{"compound": "trigonal BeZnSeTe", "space_group": "P3m1, trigonal", "method": "DFT (PBEsol)", "V/N [Å³/atom]": 22}
{"compound": "tetragonal Zr4PtCu intermetallic", "space_group": "I422, tetragonal", "system": "biaxially strained by -1% in the (100) plane", "method": "MACE-MPA-0 (machine-learned potential)", "V/N [Å³/atom]": 20}
{"compound": "cubic calcium dihydride (CaH2)", "space_group": "Fm-3m, cubic", "system": "biaxially strained by +0.5% in the (001) plane", "method": "mBEEF", "V/N [Å³/atom]": 14, "measured": "unstrained CaH2 (Pnma): volume 12.23 Å³/atom (293 K, diffraction)"}
{"compound": "trigonal TiCo2NiSi5 (titanium cobalt nickel silicide)", "space_group": "P3m1, trigonal", "system": "+1.6% axial strain in the [11-20] direction", "method": "DFT-LDA", "V/N [Å³/atom]": 13}
{"compound": "N-Nb2O5", "space_group": "C2/m", "system": "+3% biaxial strain in the (100) plane", "method": "DFT (PBEsol)", "V/N [Å³/atom]": 14, "measured": "unstrained Nb2O5 (C2/c): volume 11.91 Å³/atom (diffraction)"}
{"compound": "orthorhombic BaPbTi2O6 (barium lead titanium oxide)", "space_group": "Amm2, orthorhombic", "system": "+0.8% axial strain in the [010] direction", "method": "BLYP", "V/N [Å³/atom]": 14}
{"compound": "tetragonal Sc3Ni2Hg intermetallic", "space_group": "P4/mmm, tetragonal", "method": "HSE06 hybrid DFT", "V/N [Å³/atom]": 18}
{"compound": "cinnabar (mercury(II) sulfide)", "method": "r2SCAN+D3(BJ)", "V/N [Å³/atom]": 24, "measured": "volume 23.55 Å³/atom (diffraction)"}
{"compound": "rhombohedral CB4Cl6O", "space_group": "R3m, rhombohedral", "system": "external pressure of 1 GPa", "method": "DFT-LDA", "V/N [Å³/atom]": 18, "measured": "CB4Cl6O (R3m) at ambient pressure: volume 22.69 Å³/atom (292 K, diffraction)"}
{"compound": "triclinic C6H16Cu2N2O12", "space_group": "P-1, triclinic", "system": "external pressure of 0.5 GPa", "method": "r2SCAN+rVV10", "V/N [Å³/atom]": 9, "measured": "C6H16Cu2N2O12 (P-1) at ambient pressure: volume 9.22 Å³/atom (293 K, diffraction)"}
{"compound": "monoclinic FePd4Ni4 intermetallic", "space_group": "C2/m, monoclinic", "system": "biaxially strained by +1% in the (100) plane", "method": "EAM (force field)", "V/N [Å³/atom]": 13}
{"compound": "orthorhombic Zn2Mg2SSe2Te", "space_group": "Amm2, orthorhombic", "method": "HSE06 hybrid DFT", "V/N [Å³/atom]": 25}
{"compound": "rhombohedral BaCu4P2 (barium copper phosphide)", "space_group": "R-3m, rhombohedral", "system": "biaxially strained by -1% in the (0001) plane", "method": "DFT (PBEsol)", "V/N [Å³/atom]": 16}
{"compound": "trigonal NbSi7C8", "space_group": "P3m1, trigonal", "method": "r2SCAN meta-GGA", "V/N [Å³/atom]": 11}
{"compound": "cubic Ca3ZnO (calcium zinc oxide)", "space_group": "Pm-3m, cubic", "system": "biaxially strained by -2% in the (110) plane", "method": "AM05", "V/N [Å³/atom]": 21}
{"compound": "CuGaTi2O6", "space_group": "R3", "system": "-1.2% biaxial strain in the (10-10) plane", "method": "DFT (PBEsol)", "V/N [Å³/atom]": 10}